Simulation summary

Calculations on LiMgNdHg [#216] with PBEsol (remark: not the ground state) yield a mean atomic volume of 23.4 Å3/atom.
With PBEsol, we obtain for Li2PbSrH6 [#123] a bulk modulus K of 49 GPa.
Calculations on Cd3MnSe4 [#25] with r²SCAN yield a direction-averaged hole mass mh (harmonic mean) of 0.350 m0 and a maximum site-projected spin moment of 4.301 Bohr magnetons.
Calculations on CsLuF4 [#166] with PBE yield a conduction-band effective mass of 0.46 m0.
With AM05, we obtain for Co2Ni3Cu2 [#160] a N(E) within ~0.2 eV of EF of 1.066 states/eV per atom, a spin polarisation of the electronic states near the Fermi level of -66.50 % and a maximum site-projected spin moment of 1.718 Bohr magnetons.
With MACE-MPA-0+D3(BJ) (machine-learned potential), we obtain for MgYGaO4 [#107] (remark: without LO-TO splitting) a top zone-centre optical mode of 758 1/cm.
Calculations on lithium nitride [#191] ((0001) in-plane biaxial strain of +2%, no out-of-plane cell relaxation) with r²SCAN yield a lowest zone-center optical phonon frequency (negative if imaginary) of 69.27 1/cm, an average ε∞ of 5.129 and a n∞ (orientational average) of 2.265. When unstrained Li3N (P6/mmm) is measured, the refractive index is 2.12 (at 589 nm).
Calculations on ZrPtS2Se2 [#156] with PBE (remark: doubtful: it includes the strain energy of another functional's geometry) yield a formation energy from the elements of -0.99 eV atom⁻¹.
Calculations on a sheet of W2ZrS3Se3 with vdW-DF (remark: doubtful) yield an electron affinity (EA) of 5.47 eV.
With HSE06, we obtain for Lu3GaO6 [#146] a theoretical direct band gap of 5.718 eV.
With PBEsol, we obtain for ZrSnGe4Si2O16 [#8] (uniaxial [001] strain of -0.8%) a conduction-band effective mass of 0.32 m0.
With PET-OMat-S (machine-learned potential), we obtain for thulium nitride [#225] a GH of 135.9 GPa, an isotropic Young's modulus in the Voigt–Reuss–Hill (VRH) scheme of 321.9 GPa, an elastic tensor component C11 of 355.9 GPa, an elastic tensor component C12 of 76.72 GPa, an elastic tensor component C44 of 133.6 GPa and a Poisson's ratio (Voigt–Reuss–Hill average) of 0.184.
Calculations on TiTaWAl9 [#42] with MACE-MPA-0 (machine-learned potential) yield a GH of 100.7 GPa and an isotropic Young's modulus in the Voigt–Reuss–Hill (VRH) scheme of 248.1 GPa.
With PBE, we obtain for InAuO [#93] a formation energy from the elements of -0.27 eV atom⁻¹.
With PBEsol, we obtain for heptascandium decachloride [#12] a cell parameter a of 18.79 Å, a unit-cell edge length b of 3.498 Å, a cell length c of 12.20 Å, a ρ of 2.772 g/cm^3, an average distance from each atom to its closest neighbor of 2.504 Å and an angle β between the conventional lattice vectors a and c of 91.95 deg. As measured, Sc7Cl10 (C2/m) has a = 18.62, b = 3.537, c = 12.25 Å (single crystal, single-crystal X-ray diffraction, on the paper's own axes).
With PBE, we obtain for LiCd2Al2 [P4/nmm] (remark: doubtful) a N(E) within ~0.2 eV of EF of 0.355 states/eV per atom.